## C17H15NO4 in P1
r2SCAN+rVV10 results
cell volume per atom: 9.2 Å3/atom
measured: volume 10.02 Å³/atom (293 K, diffraction)

## KAgS2O7 in P-1
r²SCAN results
⟨q_Bader⟩(K): 0.91 e
⟨q_Bader⟩(Ag): 0.79 e
⟨q_Bader⟩(S): 3.97 e
⟨q_Bader⟩(O): -1.38 e

## HfIr6Al5 in Immm
r²SCAN results
average volume of hafnium atoms by Bader partitioning: 10.9 Å³
average volume of iridium atoms by Bader partitioning: 22.8 Å³
average volume of aluminum atoms by Bader partitioning: 4.5 Å³

## TiV4Mo in F-43m
r²SCAN results
incompressibility: 194 GPa

## Ce2PuN2Te2 in C2/m
r²SCAN results
Ce 5d orbital occupancy per atom: 1.6
band center ε_5d − EF of occupied Ce states: -3.28 eV
Ce 4f orbital occupancy per atom: 1.1
band center ε_4f − EF of occupied Ce states: -0.69 eV
Pu 6d orbital occupancy per atom: 2.1
band center ε_6d − EF of occupied Pu states: -3.91 eV

## NaPuVF6 in P-31c
r2SCAN+U results
energy above the convex hull: 70 meV atom⁻¹
crystallographic density Dx: 5.40 g/cm³
ΔHf (incl. SOC): -3.454 eV/atom

## Zr6SnN in R-3
r²SCAN results
shear elastic modulus: 56.7 GPa
Young's modulus E: 147 GPa
Poisson ratio: 0.29
crystallographic density Dx: 6.86 g/cm³
bulk modulus: 118 GPa
A^U: 0.24

## LaMnCuC in P4/nmm
r²SCAN results
N(EF): 0.31 per eV per atom

## NpSn2F8 in C2/m
r2SCAN+rVV10 shifted to the HSE06 gap results
589 nm refractive index for polarization 5° off the c-axis: 1.80
refractive index at 589 nm for light polarized along b: 1.81
refractive index (589 nm, nearly ⊥ bc plane): 1.84

## Fe2ScO2(BO3) in Pbam
r2SCAN+U results
EFG tensor eigenvalue Vzz for Sc: 2.83 ×10²¹ V/m²
EFG asymmetry parameter η at the Sc site: 0.63
abs(CQ) for Sc: 15.1 MHz
frequency of the uppermost Sc NQR line: 3.10 MHz
EFG tensor eigenvalue Vzz for B: 2.67 ×10²¹ V/m²
EFG asymmetry parameter η at the B site: 0.04

## ordered Hf0.5Ti1.5Al in P-3m1
r²SCAN results
remark: metallic, and in good metals electrons carry most of the heat
bulk modulus divided by modulus of rigidity: 1.60
P-wave velocity VP: 6.05 km s⁻¹
speed of sound (transverse waves): 3.54 km s⁻¹
vm: 3.92 km s⁻¹
Debye characteristic temperature: 452 K
minimal lattice thermal conductivity (k_min): 1.1 W/mK

## FrMnMo2O8 in C2/m
r2SCAN+U results
cell volume per atom: 19.7 Å3/atom

## Ba2Sr6RhPt in Fm-3m
r²SCAN results
⟨q_Bader⟩(Ba): 0.29 e
⟨q_Bader⟩(Sr): 0.95 e
⟨q_Bader⟩(Rh): -3.04 e
⟨q_Bader⟩(Pt): -2.72 e

## Sc3Ag2Zn in P4/mmm
r²SCAN results
average volume of scandium atoms by Bader partitioning: 12.2 Å³
average volume of silver atoms by Bader partitioning: 27.6 Å³
average volume of zinc atoms by Bader partitioning: 24.9 Å³

## HfCoZn3 in P21/m
r²SCAN results
calculated energy gap including spin-orbit interaction: 0.00 eV

## SrSnTe2 in P21/c
r2SCAN+rVV10 results
cell volume per atom: 35.6 Å3/atom

## Ca2HfIr4Ge3 in P-4m2
r²SCAN results
interband ε2 averaged over 800–2500 nm: 24

## Pd8GeBi2 in Immm
r²SCAN results
Pd 4d partial density of states at the Fermi level per eV per Pd atom: 0.29
Ge 4s partial density of states at the Fermi level per eV per Ge atom: 0.068
Ge 4p partial density of states at the Fermi level per eV per Ge atom: 0.30
Bi 6s partial density of states at the Fermi level per eV per Bi atom: 0.073
Bi 6p partial density of states at the Fermi level per eV per Bi atom: 0.52

## LaCuZn in C2/m
r²SCAN results
width of the energy range where the principal components of Re ε differ in sign: 0.00 eV
interband ε2 averaged over 800–2500 nm: 45

## Hf2VNi in P4/mmm
r²SCAN results
cell volume per atom: 17.1 Å3/atom

## KNaCmNbO5 in P4/nmm
r²SCAN results
Nb 4d orbital occupancy per atom: 2.6
niobium 4d band centre (filled states only, valence band top at zero): -4.51 eV
O 2p orbital occupancy per atom: 4.9
oxygen 2p band centre (filled states only, valence band top at zero): -3.14 eV

## K2Ba3Cu2Sb2S10 in C2/m
r2SCAN+rVV10 results
calculated min. direct gap (incl. SOC): 1.50 eV

## Cs2Rb2CdAs2 in R-3m
r2SCAN+rVV10 results
calculated direct band gap: 1.02 eV

## CaAgSb in Pnma
r²SCAN results
NN Ag–Sb separation: 2.87 Å
NN Ca–Sb separation: 3.18 Å